Calculated properties

Measurements on BiS2Tl (R-3m) find a volume of 26.59 Å³/atom (295 K, diffraction). HSEsol gives rhombohedral BiS2Tl in #166 a volume of 26.2 Å3/atom.
r2SCAN+U+rVV10 predicts that MoBrCl3 in P-1 has a volume of 25.8 Å3/atom.
HSE06 hybrid DFT gives monoclinic AgCdGaTe3 in #8 a volume of 32.4 Å3/atom.
r2SCAN meta-GGA gives monoclinic Fe3GaNi6 in #11 a volume of 11.2 Å3/atom.
r2SCAN meta-GGA predicts that tetragonal Fe7Mn in #139 has a volume of 12.2 Å3/atom.
r2SCAN meta-GGA predicts that cubic BN7Zr8 in #225 has a volume of 12.4 Å3/atom.
r2SCAN meta-GGA gives trigonal Al72N23O72Sb in #156 a volume of 9.2 Å3/atom.
r2SCAN meta-GGA predicts that monoclinic Ag2S3SiTeZn in #8 has a volume of 22.7 Å3/atom.
r2SCAN meta-GGA predicts that tetragonal CoRh2Ti in #123 (non-spin-polarized) has a volume of 13.3 Å3/atom.
r2SCAN+U gives trigonal CrO6SbY in #163 a volume of 12.2 Å3/atom.
r2SCAN meta-GGA predicts that La3In4Ge in I4/mcm has a volume of 28.7 Å3/atom.
Measurements on GaHo3O6 (Cmc21) find a volume of 13.25 Å³/atom (diffraction). HSE06 hybrid DFT predicts that orthorhombic GaHo3O6 in #36 has a volume of 13.0 Å3/atom.
r2SCAN meta-GGA gives tetragonal AlNi6Te2 in #107 a volume of 14.3 Å3/atom.
r2SCAN+rVV10 predicts that Rb2Sr(SeO3)2 in R-3m has a volume of 24.5 Å3/atom.
r2SCAN+rVV10 predicts that cubic ClMoS in #216 has a volume of 19.0 Å3/atom.
r2SCAN+rVV10 predicts that orthorhombic Ge2LiTe3 in #62 has a volume of 26.8 Å3/atom.
r2SCAN+U predicts that orthorhombic CaCrO4Pr in #36 has a volume of 12.6 Å3/atom.
r2SCAN meta-GGA gives orthorhombic CGaTi3 in #63 a volume of 14.1 Å3/atom.
r2SCAN meta-GGA predicts that orthorhombic La3PtSi3 in #44 has a volume of 24.5 Å3/atom.
Experiment gives Au7Rb3 (Cmmm) a volume of 26.89 Å³/atom (diffraction). r2SCAN meta-GGA gives orthorhombic Au7Rb3 in #65 a volume of 27.6 Å3/atom.
Experiment gives Au2F8Zn (P21/c) a volume of 14.07 Å³/atom (diffraction). r2SCAN meta-GGA gives monoclinic Au2F8Zn in #14 a volume of 14.0 Å3/atom.
r2SCAN meta-GGA gives RhZn in Pm-3m a volume of 13.3 Å3/atom.
r2SCAN+rVV10 gives hexagonal I6NbO4Pr3 in #176 a volume of 27.7 Å3/atom.
r2SCAN+rVV10 predicts that tetragonal CaGa3Pt in #107 has a volume of 19.1 Å3/atom.